ordered Ge₀.₅Si₀.₅C (#115) was studied in DFT-PBEsol, where its K_0 equals 204 GPa.
Within DFT-PBEsol, ScYN₂ (#160) is found to have a K_0 of 131 GPa.
rock-salt CsCl was studied in DFT-PBE, where its K_0 equals 14 GPa. Experimentally, CsCl (CsCl structure, Pm-3m) has a bulk modulus of 18.27 GPa (298 K, from single-crystal elastic constants).
Within DFT-PBEsol, Tl (P63/mmc) (at 0.5 GPa) is found to have a K_0 of 40 GPa. When Tl (P63/mmc) at ambient pressure is measured, the bulk modulus is 31 GPa (powder, 295 K, X-ray diffraction in a diamond-anvil cell).
NaInS₂ (#166) was studied in PET-OMAD-S (machine-learned potential), where its K_0 equals 48 GPa.
Within AM05, half-Heusler ZrCoAs is found to have a K_0 of 169 GPa.
LaMgBN (P4/nmm) was studied in DFT (r2SCAN), where its K_0 equals 96 GPa.
Within DFT-PBEsol, Si₃C₅ (#215) is found to have a K_0 of 250 GPa.
cubic HgF₂ was studied in optB88-vdW, where its K_0 equals 90 GPa. Experiment gives it a bulk modulus of 94.4 GPa (powder, high-pressure X-ray diffraction).
half-Heusler TiPtSn was studied in DFT-PBEsol, where its K_0 equals 152 GPa.
B2 ZnAu (Pm-3m) was studied in DFT-PBEsol, where its K_0 equals 143 GPa. In the lab, ZnAu (Pm-3m) shows a bulk modulus of 138.4 GPa (single crystal, from measured elastic constants).
Within DFT-PBEsol, ZrInN₂ (#123) is found to have a K_0 of 200 GPa.
Hf₂CO (#160) was studied in SevenNet-0 (machine-learned potential) (remark: doubtful: it relaxed to a cell whose proportions differ from the given one's by over 8%), where its K_0 equals 173 GPa.
Within DFT-PBEsol, CsCl-type RbBr is found to have a K_0 of 17 GPa. Experiment gives RbBr (Pm-3m) a bulk modulus of 14.8 GPa (CsCl structure, high-pressure phase, equation-of-state fit extrapolated to zero pressure, high-pressure X-ray diffraction).
face-centered cubic Li was studied in DFT-PBEsol, where its K_0 equals 14 GPa. Measurements on Li (Im-3m) find a bulk modulus of 13.3 GPa (single crystal, from single-crystal elastic constants).
fcc Ir (#225) was studied in DFT-PBEsol, where its K_0 equals 391 GPa. Measurements on it find a bulk modulus of 371 GPa (fcc, 298 K, annealed).
Within DFT-PBEsol, Cd2SSe (P-4m2) (-2.4% biaxial strain in the (001) plane) is found to have a K_0 of 60 GPa.
Within PET-OMat-S (machine-learned potential), Zr₂TaWN₂ (#99) is found to have a K_0 of 136 GPa.
Sc₄BiSb₃ (#221) was studied in DFT-PBEsol, where its K_0 equals 70 GPa.
SrCd₂Ge₂ (#139) was studied in DFT-PBEsol, where its K_0 equals 55 GPa.
Within DFT-PBEsol, ZnCdS2 (P-4m2) is found to have a K_0 of 70 GPa.
Within DFT-PBEsol, LaSe (Fm-3m) (on the lattice of LaS) is found to have a K_0 of 124 GPa. Experimentally, unstrained LaSe (Fm-3m) has a bulk modulus of 74 GPa.
2H-SnS₂ (#164) (under 1 GPa pressure) was studied in PBE+D3(BJ), where its K_0 equals 45 GPa. As measured, SnS2 (berndtite, P-3m1) has a bulk modulus of 29 GPa (single crystal, isothermal, linear P-V fit to 5 GPa, static compression).
Within DFT-PBEsol, α-GeTe (under 4.5 GPa pressure) is found to have a K_0 of 68 GPa. When GeTe (rhombohedral, R3m) at ambient pressure is measured, the bulk modulus is 38.7 GPa (ceramic, 300 K, derived from ultrasonic sound velocities).
Within DFT-PBEsol, CuAu-ordered GaAlAs2 (P-4m2) is found to have a K_0 of 71 GPa.
Within DFT-PBEsol, cubic ZnS is found to have a K_0 of 79 GPa. When it is measured, the bulk modulus is 75.2 GPa (sphalerite, isotropic polycrystal average).
La₂Se₃ (#164) was studied in DFT-PBEsol, where its K_0 equals 52 GPa.
wurtzite AlN (#186) (under 1.5 GPa pressure) was studied in DFT-PBEsol, where its K_0 equals 208 GPa. Measurements on AlN (wurtzite, P63mc) at ambient pressure find a bulk modulus of 208 GPa.
Within DFT-PBEsol, wurtzite GaN (P63mc) (-1% uniaxial strain along [0001]) is found to have a K_0 of 195 GPa. Experiment gives unstrained GaN (hexagonal, P63mc) a bulk modulus of 193 GPa (isotropic Voigt average from measured single-crystal stiffnesses).
Within DFT-PBEsol, HfNbC2 (P4/mmm) is found to have a K_0 of 288 GPa.
Within DFT-PBEsol, Ca₃AsCl₃ (#221) (in the Ca₃PCl₃ lattice) is found to have a K_0 of 47 GPa.
CdCSe3 (R-3c) was studied in DFT-PBE, where its K_0 equals 38 GPa.